Ba1 Bi1 K1 O4 (space group #107); r2SCAN; shear modulus G 42 GPa; Young's modulus E 108 GPa
O4 Ti1 V1 (space group #20); r2SCANh; highest magnetic moment on any atom 0.76 μB; μ_0M_s 0.17 T; E(lowest non-FM order) − E(FM) 12 meV per magnetic atom
Li3 Mo1 O4 (space group #2); r2SCAN, harmonic; r2SCAN-calculated lowest optical vibrational frequency at Γ (minus sign for imaginary modes) 156 cm-1; largest vibrational wavenumber at the Brillouin-zone centre (r2SCAN, LO shift omitted) 802 cm-1; r2SCAN frequency of the softest cell-doubling mode (imaginary shown as negative) 74 cm-1; wavenumber of the largest imaginary mode at the r²SCAN level (written as negative, 0 if absent) 0 cm-1; maximum phonon frequency (r2SCAN) 848 cm-1; ⟨ω$_{ph}$⟩ (r2SCAN) 391 cm-1
Rb1 Sb1 Te2 (space group #166); HSE06; computed band gap E$_{g}$ 1.2 eV
Hf1 Sc1 Si2 (space group #38), (110) facet; r2SCAN; vacuum work function 4.1 eV
Li2 O6 Ti1 W1 (space group #146), spin-paired calculation; r2SCAN+U; computed band gap E$_{g}$ 3.5 eV
6H-BaTcO3 (space group P63/mmc), no spin; r2SCAN; ρ$_{calc}$ 7.09 g/cm³; atomisation energy per atom 5.67 eV atom⁻¹; total density of states (TDOS) at E$_{F}$ 0.706 per eV per atom
caesium telluride (space group #225); r2SCAN+rVV10; ΔH$_{f}$ -1.2 eV atom⁻¹; vs lab value: Cs2Te (Pnma): formation enthalpy = -1.254 eV per atom (at 298.15 K, by solution calorimetry)
AgAsO2 (space group C2), (20-1) surface; r2SCAN; γ$_{surf}$ 0.5 J/m²
Eu2 H6 Mg1 (space group #164); HSE06; net magnetic moment μ 1.6 μB/atom
O4 Sc2 Y1 (space group #63); r2SCAN; ΔH$_{f}$ -3.6 eV atom⁻¹
B27-titanium monoboride, (101) facet; r2SCAN; γ$_{surf}$ 3.0 J/m²
antiperovskite Ni$_{3}$CdN, u: 5.3, double counting: fixed, kelvin: 600; PBEsol+DMFT at 600 K with U = 5.3 eV and a fixed double counting; relative DMFT spectral weight of the magnetic ions at the poorer gap edge (taken as 0 for no gap or a gap set by a wide band) 0.00 %
Cd1 Hg2 S2 Te1 (space group #36); r2SCAN+rVV10; net magnetic moment μ 0.0 μB/atom
K2 Mn3 O7 (space group #2); r2SCAN; ΔH$_{f}$ -2.1 eV atom⁻¹
Ga7 Ni2 Y3 (space group #65); r2SCAN; bulk elastic modulus 94 GPa